At the GGA-PBE level, NbRu2Al (Fm-3m) shows a lattice parameter a of 6.183 Å. As measured, it has a = 6.135 Å (diffraction).